Computed values

According to PBEsol, a sheet of ReSeTe has a D(E) averaged from about 0.2 eV below to about 0.2 eV above E_F of 0.801 states/eV per atom.
At the r²SCAN+D3(BJ) level, monoclinic GaIn3TeSe3 [Pm, #6] (-2.25% biaxial strain in the (001) plane) shows a direction-averaged hole mass m_h (harmonic mean) of 0.293 m_0, an E_strain of 8.551 meV per atom and a direction-averaged in-plane stress σ_ip (positive for tension) of -2.080 GPa.
According to PBE, monoclinic HfO2 [P21/c] (+2% uniaxial strain along [010]) has an average transverse strain of -0.782 %.
According to PBEsol, hexagonal LiPtMg2 [P63/mmc, #194] has a D(E) averaged from about 0.2 eV below to about 0.2 eV above E_F of 0.396 states/eV per atom.
According to PBE, orthorhombic NiPdSi2 [Pmc21, #26] has an E_f of -0.51 eV atom⁻¹.
At the LDA level, rhombohedral AlInO3 [R32, #155] shows a V/N of 10.4 Å^3/atom.
At the GFN1-xTB (tight binding) level, Al3PAs2 [P3m1] (on the lattice of Ga3PAs2) shows an elastic stiffness coefficient c44 of 23.80 GPa, a Poisson's ratio (Voigt–Reuss–Hill average) of 0.243, a polycrystalline P-wave velocity of 4.987 km s⁻¹, a shear sound speed (polycrystalline) of 2.905 km s⁻¹ and an elastic Debye temperature θ_D of 335.1 K.
According to HSE06, monoclinic yttrium orthotantalate (YTaO4) [P2/c, #13] has a calculated lowest direct band-gap energy E_dir of 6.158 eV. As measured, YTaO4 (C2/c) has an optical gap of 5.0 eV (single crystal, absorption edge from Tauc plots of polarized transmittance).
At the WC level, trigonal Al2CaSi2 [P-3m1, #164] shows a D(E) averaged from about 0.2 eV below to about 0.2 eV above E_F of 0.146 states/eV per atom.
At the PBE level, cubic Ge7C [P-43m, #215] (on the lattice of Si7C) shows an average nearest-neighbor distance of 2.136 Å and a mean first-shell distance ⟨R⟩ for the Ge site of 2.257 Å.
At the LDA level, cubic AlCoCr2 [F-43m, #216] (remark: doubtful) shows a D(E) averaged from about 0.2 eV below to about 0.2 eV above E_F of 0.871 states/eV per atom and a Fermi-surface average of v_F of 1.621 10⁵ m/s.
According to RPBE, tetragonal cesium tetrabromopalladate (Cs2PdBr4) [P4/mmm, #123] has a V/N of 50.1 Å^3/atom.
At the PBEsol level, tetragonal CuSnPF [P4/mmm, #123] shows a V/N of 16.9 Å^3/atom.
According to PBEsol, CsLiGe2 [Imm2] (remark: without LO-TO splitting) has an ω_max(Γ) of 413 cm⁻¹.
At the MACE-MPA-0 (machine-learned potential) level, CoCuAl [P3m1] shows a bulk modulus K of 137 GPa.
According to PET-OMAD-S (machine-learned potential), LiCuIn2Se4 [I-4] has a V/N of 24.8 Å^3/atom.
According to WC, MAX-phase Nb2CGa has a D(E) averaged from about 0.2 eV below to about 0.2 eV above E_F of 0.439 states/eV per atom.
According to PBE, orthorhombic TiTaGe2Si2 [F222, #22] (on the lattice of ZrTiGe2Si2) has a D(E) averaged from about 0.2 eV below to about 0.2 eV above E_F of 0.344 states/eV per atom.
At the PBEsol level, orthorhombic NbHfO4 [Cmmm, #65] shows a D(E) averaged from about 0.2 eV below to about 0.2 eV above E_F of 0.493 states/eV per atom.
According to PBEsol, L21 GaMnCo2 (+3% uniaxial strain along [110]) has a net spin moment of 1.02 μB/atom. As measured, unstrained GaMnCo2 (cubic Heusler, Fm-3m) has a saturation moment per atom of 1.01 μB.
At the RPBE level, hexagonal W3NbS8 [P-6m2, #187] (-1% uniaxial strain along [0001]) shows a calculated E_g of 0.00 eV.
At the PBE level, trigonal MoWN2 [P3m1, #156] (-3% biaxial strain in the (0001) plane) shows a cell length a of 2.775 Å, a length of lattice vector c of 11.72 Å, a density of 13.08 g/cm3, an average nearest-neighbor distance of 2.145 Å, a minimum first-shell coordination distance d_min of N of 2.119 Å and a longest N–neighbour distance in the first coordination sphere of 2.235 Å.
According to HSE03, ScInGa2O6 [P-3m1] has a calculated E_g of 3.27 eV.
At the PBE+D3 level, hcp metallic silver (remark: doubtful) shows a Fermi-surface average of v_F of 12.54 10⁵ m/s.